crystal & space group & system & method & remark & result & measured \\
\hline
SnPb$_{2}$S$_{2}$Te & P$\bar{3}$m1 & - & PET-OMAD-S (machine-learned potential) & without LO-TO splitting & highest phonon wavenumber at q = 0 (without LO–TO splitting) 196 cm^-1 & - \\
Pb$_{2}$VCl$_{6}$ & C2/m & - & r²SCAN+rVV10 & - & CBM effective mass 0.98 m_e & - \\
PtBaNa$_{2}$O$_{4}$ & I$\bar{4}$m2 & - & r²SCAN+D3(BJ)-ATM & - & atomic volume 15.1 Å3/atom & - \\
1T-NbTe$_{2}$ & P$\bar{3}$m1 & uniaxial [1$\bar{1}$00] strain of -1.5% & vdW-DF-cx & - & atomic volume 25.6 Å3/atom & unstrained NbTe2 (C2/m): volume = 26.20 Å³/atom (diffraction) \\
Ti8Mo2NiPt & I4/mmm & +0.75% biaxial strain in the (100) plane & EAM (force field) & - & atomic volume 16.6 Å3/atom & - \\
InYO$_{3}$ & Pnma & under 6 GPa & DFT (r2SCAN) & - & atomic volume 12.5 Å3/atom & InYO3 (P63cm) at ambient pressure: volume = 13.86 Å³/atom (diffraction) \\
YMgSiGe$_{2}$ & P3m1 & - & DFT (PBEsol) & - & density of states within about 0.2 eV of the Fermi energy 0.331 states/eV per atom; directionally averaged bare plasma frequency 4.211 eV; free-carrier plasma energy in the ab plane 5.083 eV; ρ × λ (directional average) 20.82 10⁻¹⁶ Ω m²; ab-plane ρ × λ 14.37 10⁻¹⁶ Ω m² & - \\
ordered Cs$_{0.5}$Rb$_{0.5}$Te$_{0.5}$Se$_{0.5}$ & P3m1 & - & PET-OMAD-S (machine-learned potential) & - & min. optical phonon freq. at Γ (imag. as negative) 29.12 cm^-1 & - \\
LiCa2PSe & P4/mmm & - & DFT (r2SCAN) & - & lattice parameter a 5.414 Å; lattice parameter c 4.469 Å; mass per unit volume 2.497 g/cm3; mean nearest-neighbor separation 2.679 Å; mean bond length at the P site for 2-fold coordination 2.235 Å & - \\
NiTaSi & F$\bar{4}$3m & under 20 GPa & HSE12s & without LO-TO splitting & highest phonon wavenumber at q = 0 (without LO–TO splitting) 364 cm^-1 & - \\
MoSnTe$_{4}$ & Pmmn & - & SCAN+rVV10 & - & density of states within about 0.4 eV of the Fermi energy 0.559 states/eV per atom & - \\
Al$_{5}$P$_{3}$Se$_{3}$ & Pmm2 & - & PET-MAD-S 1.6 (machine-learned potential) & - & formation energy from the elements -0.86 eV atom⁻¹ & - \\
Ga$_{2}$Te$_{3}$ & I4$_{1}$md & +1.5% biaxial strain parallel to (001), zero out-of-plane strain & optPBE-vdW & - & computed E$_{g}$ (direct) 1.086 eV & - \\
ordered ZnS$_{0.25}$Se$_{0.75}$ & Cm & ε$_{biax}$ = -1.5% in the (001) plane & PET-OMAD-S (machine-learned potential) & - & strain energy 3.013 meV/atom; average in-plane stress (tensile positive) -1.517 GPa & - \\
HfZnN$_{2}$ & P3m1 & - & SevenNet-0 (machine-learned potential) & - & atomic volume 12.3 Å3/atom & - \\
NiZnSb$_{2}$ & P$\bar{3}$m1 & - & AM05 & - & formation energy from the elements -0.16 eV atom⁻¹ & - \\